DFT results

- rutile molybdenum dioxide: DFT-LDA magnetic moment 0.4 μB per atom
- Hf₃Sc₃Ru₄Ga₂ (I4/mmm): r²SCAN calculated VBM–CBM gap 0.0 eV
- CuIn₃P₂S₂ (P-4m2): HSE12s bulk modulus B 68 GPa
- ordered Zn₀.₇₅Cd₀.₂₅S₀.₅Se₀.₅ (Cm): PET-OMat-S (machine-learned potential) transverse elastic wave velocity in the polycrystal 2.289 km s⁻¹, Θ_D (elastic) 266.8 K
- bismuth selenochloride (Cmc2₁): rVV10 highest phonon frequency at q = 0 for the cell used in the calculation 203.7 1/cm
- Hf₂TiIr₉ (P-3m1): WC DOS within ~0.4 eV of E_F 0.721 states/eV per atom
- MgZnCdSe₃ (P2₁): PET-OMat-S (machine-learned potential) V/N 27 Å^3/atom
- ordered In₀.₈Al₀.₂Sb₀.₆As₀.₄ (Imm2): r²SCAN V/N 31 Å^3/atom
- Hf₂ZrTi₃N₆ (C2/m): r²SCAN V/N 11 Å^3/atom
- ordered Mg₀.₂₅Hg₀.₇₅S₀.₂₅Se₀.₅Te₀.₂₅ (Cm), -2.4% biaxial strain parallel to (100): r²SCAN largest Te–ligand distance in the first coordination shell 2.806 Å, relative change in the (100) interplanar spacing 2.159 %
- InGa5Sb6 (P3m1), -2% biaxial strain in the (10-10) plane: GGA-PBEsol V/N 29 Å^3/atom
- TaW₃Nb₂ (Cmm2): r²SCAN calculated VBM–CBM gap 0.0 eV
- LuPt₃B (P4mm): r²SCAN DOS within ~0.2 eV of E_F 0.176 states/eV per atom, polarization-averaged intraband plasma energy 4.568 eV, Drude ħω_p (ab-plane component) 4.439 eV, intraband plasma frequency ω_p (E ∥ c) 4.816 eV, mean ρ_0 × λ over crystal directions 21.26 10⁻¹⁶ Ω m², in-plane ρ_0 × λ (⊥ c) 22.90 10⁻¹⁶ Ω m²
- titanium difluoride (R3m): GGA-PBEsol calculated E_g^dir 1.378 eV
- AlSiP (R3m), +1.5% biaxial strain parallel to (11-20): vdW-DF-cx calculated E_g^dir 1.767 eV
- Mg2Zn3Se4Te (R3m), -1.2% uniaxial strain along [1-100]: SevenNet-l3i5 (machine-learned potential) (remark: without LO-TO splitting) highest-frequency Γ mode without LO–TO splitting 298 1/cm
- CuSnTe₂ (R-3m): mBEEF (remark: doubtful: it includes the strain energy of another functional's geometry) E_form -0.1 eV per atom
- ordered LiMg₀.₅Zn₀.₅H₃ (R3): vdW-DF2 direction-averaged hole mass m_h (harmonic mean) 2.518 m₀, highest phonon frequency at q = 0 for the cell used in the calculation 1455 1/cm
- Li₂ScRhO₄ (P2/m): SevenNet-l3i5 (machine-learned potential) G_H 40.98 GPa, polycrystalline Young's modulus (Hill) 109.3 GPa, Hill-averaged Poisson ratio 0.334, longitudinal sound speed in the polycrystalline material 5.904 km s⁻¹, transverse elastic wave velocity in the polycrystal 2.949 km s⁻¹, Θ_D (elastic) 458.0 K
- RbAu (P-6m2): DD-r2SCANH calculated VBM–CBM gap 3.2 eV
- AlBNP (P3m1), -1.5% biaxial strain parallel to (0001): GGA-PBEsol V/N 11 Å^3/atom
- ZrPt₃S₈ (P-3m1): DFT-LDA calculated E_g^dir 0.766 eV
- NbWSSe₃ (P3m1): rVV10 V/N 21 Å^3/atom
- Mo₃As (Pm-3n), cell parameters taken from Nb₃As: r²SCAN (remark: doubtful) DOS within ~0.2 eV of E_F 0.758 states/eV per atom
- YZrF₆ (Fm-3m), cell parameters taken from ScZrF₆: SCAN DOS within ~0.2 eV of E_F 0.727 states/eV per atom
- famatinite-type In₀.₂₅Ga₀.₇₅N: r²SCAN lowest ω_opt(Γ) (< 0 if imaginary) 164.0 1/cm, mean high-frequency relative permittivity 6.115, zero-frequency electronic refractive index (directional average) 2.473
- Al₃NPAs (P3m1), pressure: 4 GPa: GGA-PBEsol calculated VBM–CBM gap 0.0 eV
- yttrium(III) sulfide (R-3c): SevenNet-0 (machine-learned potential) V/N 26 Å^3/atom [observed: Y2S3 (P21/m): volume 23.57 Å³/atom (293 K, diffraction)]
- Au₂SnInSb (P3m1): GGA-PBEsol E_form -0.1 eV per atom
- RbCa₂O₆At (R-3), cell parameters taken from RbSr₂O₆At: r²SCAN calculated E_g^dir 1.783 eV
- AgCuBi (C2/m): GGA-PBEsol calculated VBM–CBM gap 0.0 eV
- FrKI₂ (R-3m): PET-MAD-S 1.6+D3(BJ) (machine-learned potential) V/N 52 Å^3/atom